Calculated properties

formula	symmetry	functional	volume [Å³/atom]	observed
Bi1 I1 Se1	Pnma	vdW-DF-cx	31.8	volume = 32.34 Å³/atom (293 K, diffraction)
O5 S2 Sm2 Ti2	I4/mmm	AM05	15.0	volume = 15.22 Å³/atom (diffraction)
K1 S4 Si1 Yb1	P21	optB86b-vdW	23.9	volume = 24.10 Å³/atom (298 K, diffraction)
marcasite-type CrSb2	-	HSE06	23.5	volume = 22.59 Å³/atom (diffraction)
Heusler Ru2MnGa	Fm-3m	r²SCAN+rVV10	13.1	-
CaAl2Si2O7(OH)2·H2O	Cmcm	revPBE	9.4	volume = 8.90 Å³/atom (diffraction)
B8 Cd12 Ge17 O58	P-4	vdW-DF-cx	11.1	volume = 11.02 Å³/atom (293 K, diffraction)
intermetallic LuNi	Pnma	r2SCAN	18.5	-
P1 Rb1 Se6	Pca21	optB86b-vdW	28.3	volume = 28.92 Å³/atom (293 K, diffraction)
intermetallic Sc5Sn3	P63/mcm	BLYP	24.5	volume = 22.85 Å³/atom (diffraction)
copper fluoride CuF	F-43m	r2SCAN	13.6	-
potassium indium sulfide KInS2	C2/c	BEEF-vdW	29.7	volume = 27.91 Å³/atom (diffraction)